According to r2SCAN+SOC, CeNa3F7 (space group Cm) has a r2SCAN+SOC band gap of 3.16 eV. At the r2SCAN+SOC level, barium magnesium carbonate (space group R-3c) shows a r2SCAN+SOC band gap of 4.99 eV. According to r2SCAN+SOC, NaSr3Be3(BO3)3F4 (space group R3m) has a r2SCAN+SOC band gap of 5.61 eV. According to r2SCAN+SOC, CaKGeBr5 (space group C2/c) has a r2SCAN+SOC band gap of 3.45 eV. At the r2SCAN+SOC level, UBa2Li2O6 (space group R-3m) shows a r2SCAN+SOC band gap of 2.15 eV. At the r2SCAN+SOC level, Cs3KPo2O6 (space group P-3m1) shows a r2SCAN+SOC band gap of 3.45 eV. At the r2SCAN+SOC level, Li3PtRh3O8 (space group R-3m) shows a r2SCAN+SOC band gap of 1.81 eV. As measured, Lu2Si2O7 (C2/m) has an optical gap of 7.15 eV (10 K, exciton peak in synchrotron VUV luminescence excitation). According to r2SCAN+SOC, β-lutetium pyrosilicate has a r2SCAN+SOC band gap of 5.23 eV.